Calculated properties

Within PET-OMat-S (machine-learned potential), Mn4Cr3 in I4/mmm is found to have a single-crystal elastic constant C44 of 104.3 GPa, a ν_VRH of 0.176, a longitudinal sound speed in the polycrystalline material of 5.583 km/s, a polycrystalline transverse sound velocity of 3.499 km/s and an elastic-constant Debye temperature TD of 512.0 K. Pt3C in P6322 was studied in PBEsol (remark: doubtful: two programs disagree under PBEsol), where its index of refraction at 589 nm equals 3.068, its Im(ñ) at 589 nm equals 2.779 and its index of refraction at 193 nm equals 2.052. Within PET-MAD-S 1.6 (machine-learned potential), CoNi2CuSn4 in P3m1 (+3.38% shear strain between [0001] and [11-20]) is found to have an elastic strain energy of 4.371 meV/atom and a τ_shear of 2.396 GPa. Within r2SCAN+D3(BJ)-ATM, Ca3GeO in Imma (under uniaxial strain of -1% in the [100] direction) is found to have a V/N of 20.4 A^3/atom. As measured, unstrained Ca3GeO (Pm-3m) has a volume of 21.14 Å³/atom (diffraction). Within r2SCAN, TiCoCu in I4mm (+2.4% biaxial strain in the (001) plane, other dimensions held) is found to have an average DOS within approximately ±0.2 eV of the Fermi level of 0.665 states/eV per atom, a ⟨vF⟩ of 2.495 10⁵ m/s, a spin polarisation near the Fermi level of -47.43 %, a maximum local spin moment of 1.370 μB, an elastic strain energy of 15.34 meV/atom and an average in-plane stress (σxx + σyy)/2 (tensile > 0) of 7.831 GPa. Cu5NiRh4 in P3m1 was studied in HISS, where its calculated electronic band gap equals 0.00 eV. ordered Zr2Al0.5In0.5 in Pm was studied in PBEsol, where its V/N equals 20.8 A^3/atom. Within PBEsol, FeCo3Al2 in P4/mmm is found to have a ν_VRH of 0.269, a longitudinal sound speed in the polycrystalline material of 6.974 km/s, a polycrystalline transverse sound velocity of 3.920 km/s and an elastic-constant Debye temperature TD of 580.1 K.